DFT results

Task: estimate the DFT-PBE result for Al4GaP3As2 [Imm2] (+3% biaxial strain in the (001) plane).
Answer: lattice constant a 4.076 Å, lattice constant b 20.37 Å, lattice constant c 5.434 Å, density 3.094 g/cm³, mean distance to the nearest neighbour 2.427 Å and shortest distance from P to its first shell of neighbours 2.409 Å

Q: What does RPBE give for Ti2ZrHfO8 [Pm] (+2% uniaxial strain along [001], other dimensions held)?
A: The electron effective mass is 1.05 electron masses.

Q: What does DFT (r2SCAN) give for WFeLa3O9 [P63]?
A: The largest spin moment on one atom is 4.060 μB.

Q: What does r2SCAN+rVV10 give for AlGa5As6 [R3]?
A: The computed smallest direct gap is 1.126 eV.

Q: What does DFT-PBE give for PbSiO3 [R3m] (on the lattice of PbGeO3)?
A: The mean distance to the nearest neighbour is 1.818 Å and the mean distance from the Si site to its 6 nearest neighbours is 1.991 Å.

Q: What does DFT-PBEsol give for Suzuki phase MgLi6F8 (+2% biaxial strain in the (110) plane, other dimensions held)?
A: The mean distance to the nearest neighbour is 2.009 Å, the shortest distance from F to its first shell of neighbours is 1.949 Å and the longest distance from F to its first shell of neighbours is 2.092 Å.

Task: estimate the mBJ result for NbLi2AsO6 [R3].
Answer: computed smallest direct gap 4.229 eV

Q: What does DFT-PBEsol give for Heusler Co2MnSi [Fm-3m]?
A: The volume is 10.8 Å³ per atom.
In the lab, it shows a volume of 11.09 Å³/atom (diffraction).

Task: estimate the GFN1-xTB (tight binding) result for MoWS2Se2 [P-6m2] (remark: doubtful: it relaxed to a cell whose proportions differ from the given one's by over 8%; without LO-TO splitting).
Answer: highest zone-center phonon 398 cm⁻¹

Task: estimate the DFT-PBEsol result for a sheet of InScS3 (remark: doubtful).
Answer: ionization energy 6.70 eV

Q: What does DFT-PBE give for Si2CN4 [Aea2] (-1% biaxial strain in the (001) plane)?
A: The longest distance from Si to its first shell of neighbours is 1.733 Å and the strain normal to the (001) plane is 0.382 %.

Q: What does DFT-PBEsol give for LaCoPtSi2 [I-4m2]?
A: The density of states within about 0.2 eV of the Fermi level is 0.568 states/eV per atom, the spin polarisation near the Fermi level is 15.54 % and the largest spin moment on one atom is 0.834 μB.